Simulation summary

LiBC (No. 194) was studied in DFT (PBEsol), where its modulus of rigidity (Hill average) equals 136.0 GPa, its Young's modulus (Voigt–Reuss–Hill average) equals 316.4 GPa, its elastic stiffness c11 equals 655.5 GPa, its elastic stiffness c12 equals 95.33 GPa and its elastic stiffness c13 equals -2.35 GPa.

Within PET-OMat-S (machine-learned potential), AlPSe4 (No. 82) is found to have a modulus of rigidity (Hill average) of 9.68 GPa, a Young's modulus (Voigt–Reuss–Hill average) of 24.00 GPa, an elastic stiffness c11 of 28.39 GPa, an elastic stiffness c12 of 0.57 GPa, an elastic stiffness c13 of 15.46 GPa and an elastic stiffness c33 of 27.09 GPa.

NaYS2 (No. 166) was studied in DFT-LDA, where its modulus of rigidity (Hill average) equals 34.75 GPa, its Young's modulus (Voigt–Reuss–Hill average) equals 85.80 GPa, its elastic stiffness c11 equals 120.5 GPa, its elastic stiffness c12 equals 31.95 GPa and its elastic stiffness c13 equals 29.48 GPa.

BaAlGeH (No. 156) was studied in DFT (PBEsol), where its modulus of rigidity (Hill average) equals 39.95 GPa, its Young's modulus (Voigt–Reuss–Hill average) equals 94.87 GPa, its elastic stiffness c11 equals 129.5 GPa, its elastic stiffness c12 equals 29.80 GPa and its elastic stiffness c13 equals 25.78 GPa.

LiMgPdSn (No. 216) was studied in PET-OMAD-S (machine-learned potential), where its modulus of rigidity (Hill average) equals 34.65 GPa, its Young's modulus (Voigt–Reuss–Hill average) equals 90.44 GPa, its elastic stiffness c11 equals 95.00 GPa, its elastic stiffness c12 equals 68.46 GPa, its elastic stiffness c44 equals 64.42 GPa and its ν (Hill average) equals 0.305.

Within DFT (PBEsol), rocksalt AgBr (No. 225) is found to have a modulus of rigidity (Hill average) of 10.56 GPa, a Young's modulus (Voigt–Reuss–Hill average) of 29.71 GPa, an elastic stiffness c11 of 78.26 GPa, an elastic stiffness c12 of 39.82 GPa, an elastic stiffness c44 of 6.91 GPa and a ν (Hill average) of 0.406. In experiments on AgBr (Fm-3m), the shear modulus is 8.8 GPa, the Young's modulus is 25.3 GPa, the C11 is 56 GPa (single crystal, 298 K), the C12 is 33 GPa (rock-salt, single crystal, 300 K), the C44 is 7.2 GPa (300 K) and the Poisson's ratio is 0.398 (rock salt, 298 K, Hill average of single-crystal constants, ultrasonic pulse).

Within PET-OMAD-S (machine-learned potential), D022 TiAl3 (No. 139) is found to have a modulus of rigidity (Hill average) of 82.61 GPa, a Young's modulus (Voigt–Reuss–Hill average) of 194.5 GPa, an elastic stiffness c11 of 186.5 GPa, an elastic stiffness c12 of 79.38 GPa, an elastic stiffness c13 of 42.48 GPa and an elastic stiffness c33 of 202.2 GPa. In the lab, TiAl3 (I4/mmm) shows a shear modulus of 93 GPa (tI8, polycrystal, average of single-crystal constants), a Young's modulus of 215 GPa, a C11 of 217.7 GPa (tetragonal, single crystal), a C12 of 57.7 GPa (tetragonal, single crystal), a C13 of 45.5 GPa (tetragonal, single crystal) and a C33 of 217.5 GPa (tetragonal, single crystal).

Within PET-OMat-S (machine-learned potential), Heusler LiNi2Ge is found to have a modulus of rigidity (Hill average) of 36.04 GPa, a Young's modulus (Voigt–Reuss–Hill average) of 99.03 GPa, an elastic stiffness c11 of 137.2 GPa, an elastic stiffness c12 of 127.9 GPa, an elastic stiffness c44 of 98.92 GPa and a ν (Hill average) of 0.374.

Within PET-OMAD-S (machine-learned potential), strontiofluorite (SrF2) is found to have a modulus of rigidity (Hill average) of 35.47 GPa, a Young's modulus (Voigt–Reuss–Hill average) of 91.76 GPa, an elastic stiffness c11 of 127.7 GPa, an elastic stiffness c12 of 47.17 GPa, an elastic stiffness c44 of 32.60 GPa and a ν (Hill average) of 0.293. Measurements on it find a shear modulus of 34.6 GPa (300 K, Hill average of single-crystal elastic constants), a Young's modulus of 89.8 GPa (260 K, Hill average of single-crystal elastic constants), a C11 of 124 GPa (single crystal), a C12 of 44 GPa (single crystal), a C44 of 31.28 GPa (fluorite, single crystal, 300 K, ultrasonic) and a Poisson's ratio of 0.289 (fluorite, 300 K, Hill average of single-crystal constants, ultrasonic pulse).

Hf2Cd (No. 139) was studied in PET-OMAD-S (machine-learned potential), where its modulus of rigidity (Hill average) equals 40.57 GPa, its Young's modulus (Voigt–Reuss–Hill average) equals 104.7 GPa, its elastic stiffness c11 equals 162.2 GPa, its elastic stiffness c12 equals 29.27 GPa, its elastic stiffness c13 equals 61.51 GPa and its elastic stiffness c33 equals 120.6 GPa.

AgI (Fm-3m) was studied in DFT (PBEsol), where its modulus of rigidity (Hill average) equals 13.98 GPa, its Young's modulus (Voigt–Reuss–Hill average) equals 38.16 GPa, its elastic stiffness c11 equals 73.90 GPa, its elastic stiffness c12 equals 33.51 GPa and its elastic stiffness c44 equals 10.89 GPa. Experimentally, AgI (β, P63mc) has a shear modulus of 4.4 GPa and a Young's modulus of 12 GPa.

FeSeS (No. 31) was studied in PET-OMAD-S (machine-learned potential), where its modulus of rigidity (Hill average) equals 111.3 GPa, its Young's modulus (Voigt–Reuss–Hill average) equals 265.9 GPa, its largest normal-mode wavenumber at the simulation cell's Brillouin-zone center equals 396.4 1/cm, its enthalpy of mixing ΔH_mix from the Pnnm end members FeS2 and FeSe2 equals 21.19 meV/atom, its ν (Hill average) equals 0.194 and its polycrystalline longitudinal elastic wave velocity vl equals 6.767 km/s.

Within PET-OMAD-S (machine-learned potential), TaMo (No. 221) is found to have a modulus of rigidity (Hill average) of 53.22 GPa, a Young's modulus (Voigt–Reuss–Hill average) of 147.5 GPa, a largest normal-mode wavenumber at the simulation cell's Brillouin-zone center of 226.4 1/cm, a ΔE_mix vs. Im-3m Mo and Im-3m Ta of -171.0 meV/atom, a ν (Hill average) of 0.386 and a polycrystalline longitudinal elastic wave velocity vl of 4.503 km/s.

Within MACE-MPA-0 (machine-learned potential), TaNbC2 (P4/nmm) (2 + 2 superlattice) is found to have a modulus of rigidity (Hill average) of 197.0 GPa, a Young's modulus (Voigt–Reuss–Hill average) of 498.7 GPa, a ν (Hill average) of 0.266, a polycrystalline longitudinal elastic wave velocity vl of 7.519 km/s, a polycrystalline transverse sound velocity of 4.246 km/s and a θD from elastic constants of 626.3 K.

rocksalt BaSe (No. 225) was studied in PET-OMAD-S (machine-learned potential), where its modulus of rigidity (Hill average) equals 20.59 GPa, its Young's modulus (Voigt–Reuss–Hill average) equals 52.54 GPa, its elastic stiffness c11 equals 89.51 GPa, its elastic stiffness c12 equals 13.88 GPa, its elastic stiffness c44 equals 13.37 GPa and its ν (Hill average) equals 0.276.

MgZnSSe (No. 156) was studied in DFT (PBEsol), where its modulus of rigidity (Hill average) equals 21.27 GPa, its Young's modulus (Voigt–Reuss–Hill average) equals 57.06 GPa, its elastic stiffness c11 equals 88.72 GPa, its elastic stiffness c12 equals 46.20 GPa and its elastic stiffness c13 equals 40.21 GPa.